First-principles data

With PBEsol, we obtain for A15 SnV3 (+1% biaxial strain parallel to (001)) a density of states within about 0.2 eV of the Fermi level of 1.479 states/eV per atom, an energy relative to the unstrained cell of 0.595 meV/atom and a mean in-plane stress, positive in tension of 1.534 GPa.
With r2SCAN+rVV10, we obtain for trigonal GeV2S4Se2 (P-3m1, No. 164) an energy of formation of -0.77 eV/atom.
Calculations on rhombohedral Mg2SeTe (R-3m, No. 166) (+1% axial strain along [1-100] at fixed cross-section) with DD-RSH-CAM yield a computed band gap of 1.17 eV.
With HSE06, we obtain for cubic Al4LuY3 (Im-3m, No. 229) a computed band gap of 0.00 eV.
Calculations on Ni2In-type CaF2 (P63/mmc) with r²SCAN yield a volume of 12.0 Å³/atom. Experimentally, CaF2 (Fm-3m) has a volume of 13.50 Å³/atom (100 K, diffraction).
Calculations on tetragonal Zn6AuPdIr4 (I4/mmm, No. 139) (+1% uniaxial deformation along [001]) with PET-MAD-S 1.6 (machine-learned potential) (remark: without LO-TO splitting) yield a top optical phonon of 230 cm-1.
With r²SCAN, we obtain for tetragonal AlAuSc2 (P4/mmm, No. 123) a density of states within about 0.2 eV of the Fermi level of 0.532 states/eV per atom, a mean Fermi velocity of 4.340 10⁵ m/s, a Drude plasma energy (mean over directions) of 4.263 eV, a Drude plasma energy (in the basal plane) of 3.986 eV, a Drude plasma energy (along c) of 4.770 eV and a resistivity times mean free path, ρλ (mean over directions) of 14.66 10⁻¹⁶ Ω m².
With HSE06, we obtain for monoclinic Sn6S2Se3Te (P2/m, No. 10) a computed band gap of 0.00 eV.
Calculations on Cu3Ni (Fm-3m) with r²SCAN yield a computed band gap of 0.00 eV. When Cu0.75Ni0.25 (alloy, Fm-3m) is measured, the band gap is 0 eV (metallic, no gap).
With PBEsol, we obtain for tetragonal BeCdSSe (P-4m2, No. 115) (remark: without LO-TO splitting) a top optical phonon of 539 cm-1.
With PBEsol, we obtain for monoclinic Pb2Cd4Se3STe2 (C2, No. 5) a lowest optical phonon at the zone centre (negative if imaginary) of 17.67 cm⁻¹.
Calculations on tetragonal Cs2PoI6 (I4/m, No. 87) (+4.5% biaxial strain parallel to (001)) with r²SCAN yield a lattice constant a of 8.854 Å, a lattice constant c of 11.42 Å, a density of 4.588 g/cm³, a mean distance to the nearest neighbour of 3.287 Å, a shortest distance from Po to its first shell of neighbours of 3.004 Å and a longest distance from Po to its first shell of neighbours of 3.023 Å.